Computed values

Q: What does DFT (PBEsol) give for tetragonal MgZn2O3 (space group I4/mmm) (+1.5% equibiaxial strain in (001))?
A: The strain energy is 2.718 meV per atom and the average in-plane normal stress (+ tensile, − compressive) is 3.523 GPa.

Task: estimate the GFN1-xTB (tight binding) result for hexagonal diamond elemental silicon (space group P6_3/mmc) (uniaxial strain ∥ [0001]: -0.5%).
Answer: calculated direct band gap 0.852 eV
In the lab, unstrained Si (Fd-3m) shows a smallest direct gap of 3.37 eV (298 K).

Q: What does PET-OMAD-S (machine-learned potential) give for tetragonal V5Mo2 (space group I4/mmm) (keeping the Ta5Mo2 lattice)?
A: The lowest optical-branch frequency at the BZ center (negative for an imaginary mode) is 46.49 cm⁻¹.

Task: estimate the DFT (PBEsol) result for FeB-type hafnium monosilicide (5 GPa) (remark: without LO-TO splitting).
Answer: highest phonon wavenumber at q = 0 (without LO–TO splitting) 433 cm⁻¹

Task: estimate the WC result for NbGaF6 (space group P312) (+0.8% biaxial strain in the (0001) plane).
Answer: calculated direct band gap 3.336 eV

Q: What does r²SCAN+SOC give for tetragonal Cs2PtF4Cl2 (space group I4/mmm) (uniaxial strain ∥ [001]: +1%)?
A: The strain energy is 0.126 meV per atom and the axial stress under uniaxial loading (tensile positive) is 0.173 GPa.

Task: estimate the PET-OMat-S (machine-learned potential) result for monoclinic Y2Co2RhSn (space group C2/m).
Answer: incompressibility 116 GPa

Task: estimate the DFT (r2SCAN) result for monoclinic ordered Sc0.5In0.25Al0.25N (space group Pm) (uniaxial strain ∥ [010]: -2%) (remark: without LO-TO splitting).
Answer: highest phonon wavenumber at q = 0 (without LO–TO splitting) 684 cm⁻¹

Task: estimate the DFT (PBEsol) result for Hf3Zr (space group Cmmm).
Answer: resistivity ρ at 300 K 30.3 μΩ-cm

Q: What does DFT (r2SCAN) give for orthorhombic La6Cu3Ni (space group Amm2) (uniaxial strain ∥ [010]: +1%) (remark: without LO-TO splitting)?
A: The highest phonon wavenumber at q = 0 (without LO–TO splitting) is 120 cm⁻¹.

Task: estimate the hybrid DFT (HSE06) result for tetragonal TaTi4Al5 (space group P4/mmm).
Answer: average DOS within approximately ±0.2 eV of the Fermi level 0.549 states/eV per atom

Task: estimate the DFT (r2SCAN) result for Rb3Sc3Te4Se2 (space group C2/m).
Answer: formation energy from the elements -1.60 eV per atom

Task: estimate the DSH result for hexagonal Hf2N2Se (space group P6_3/mmc).
Answer: calculated direct band gap 2.928 eV

Q: What does DFT (r2SCAN) give for orthorhombic TiWO5 (space group Amm2)?
A: The lowest optical-branch frequency at the BZ center (negative for an imaginary mode) is -353.8 cm⁻¹.

Task: estimate the vdW-DF-C09 result for tetragonal LaYH4 (space group P4/mmm) (1/1 superlattice).
Answer: formation energy from the elements -0.80 eV per atom

Task: estimate the DD-RSH-CAM result for HfS3 (space group P21/m) (+2% uniaxial strain along [100]).
Answer: calculated direct band gap 2.244 eV
Measurements on HfS3 (monoclinic ZrSe3-type, P21/m) find a smallest direct gap of 2.3 eV (nanostructure, UV-vis-NIR absorption).

Q: What does DFT (r2SCAN) give for tetragonal PtZn (space group P4/nmm)?
A: The average DOS within approximately ±0.2 eV of the Fermi level is 0.356 states/eV per atom, the average vF is 7.271 10⁵ m/s, the direction-averaged ωp is 6.411 eV, the ωp (basal plane) is 7.060 eV, the c-axis Drude plasma frequency is 4.860 eV and the direction-averaged resistivity scaling figure of merit (ρ0λ) is 9.931 10⁻¹⁶ Ω m².

Task: estimate the RPA@r²SCAN result for orthorhombic GeN (space group Pnnm).
Answer: formation energy from the elements 0.00 eV per atom

Task: estimate the DFT (LDA) result for Ba2Cd2Cu4ZnHg (space group C222) (remark: doubtful: it includes the strain energy of another functional's geometry).
Answer: ΔE_mix vs. I-4m2 BaCdCu2Zn and I-4m2 BaCdCu2Hg -1.279 meV per atom

Q: What does DFT (r2SCAN) give for tetragonal FeCu3 (space group P4/mmm)?
A: The C33 is 201.4 GPa, the C44 is 80.30 GPa, the largest atomic spin magnetic moment is 3.122 μ_B and the Poisson's ratio (Voigt–Reuss–Hill average) is 0.340.

Q: What does hybrid DFT (HSE06) give for BaSr2S3 (space group Immm)?
A: The density is 3.659 g/cm^3, the mean NN distance is 2.941 Å, the cell length a is 4.269 Å, the cell parameter along the b axis is 5.825 Å, the c lattice constant is 14.92 Å and the ⟨dNN⟩ (Sr site, 5-fold coordination) is 2.905 Å.

Task: estimate the DFT (r2SCAN) result for cubic CoCuAl2 (space group Fm-3m).
Answer: volume 12.1 Å3/atom

Task: estimate the SCAN+rVV10 result for rhombohedral RbCs4AuP2 (space group R-3m).
Answer: formation energy from the elements -0.48 eV per atom

Task: estimate the GFN1-xTB (tight binding) result for Zr2S (space group P63/mmc) (remark: without LO-TO splitting).
Answer: highest phonon wavenumber at q = 0 (without LO–TO splitting) 157 cm⁻¹

Task: estimate the DFT (PBEsol) result for trigonal PbGe (space group P3m1) (keeping the SnGe lattice) (remark: without LO-TO splitting).
Answer: highest phonon wavenumber at q = 0 (without LO–TO splitting) 262 cm⁻¹

Q: What does DFT (PBEsol) give for orthorhombic Sr2CdO3 (space group Imm2) (+0.8% equibiaxial strain in (001))?
A: The cell length a is 3.584 Å, the cell parameter along the b axis is 14.84 Å, the c lattice constant is 3.535 Å, the density is 5.927 g/cm^3, the mean NN distance is 2.376 Å and the shortest bond length from Cd to its first coordination sphere is 2.374 Å.

Q: What does hybrid DFT (HSE06) give for orthorhombic SrAgZn2In (space group Imm2)?
A: The formation energy from the elements is -0.24 eV per atom.

Task: estimate the r²SCAN+SOC result for tetragonal BaLaIn2 (space group P4/mmm).
Answer: average DOS within approximately ±0.2 eV of the Fermi level 0.595 states/eV per atom and average vF 4.760 10⁵ m/s

Q: What does DFT (PBEsol) give for monoclinic AgZn2AlSeS3 (space group Cm)?
A: The direction-averaged optical dielectric constant is 6.506 and the long-wavelength refractive index n∞ averaged over polarisation directions is 2.551.

Task: estimate the GFN1-xTB (tight binding) result for laitakarite (Bi4Se3) (space group R-3m) (uniaxial strain ∥ [1-100]: -4.5%).
Answer: lowest optical-branch frequency at the BZ center (negative for an imaginary mode) 20.27 cm⁻¹

Task: estimate the TASK result for NaY2AgSe4 (space group P2/m).
Answer: mh* (harmonic average over directions) 0.605 mₑ

Task: estimate the DFT (r2SCAN) result for orthorhombic ordered RbIn0.5Ga0.5H2 (space group Amm2) (remark: doubtful).
Answer: mh* (harmonic average over directions) 0.268 mₑ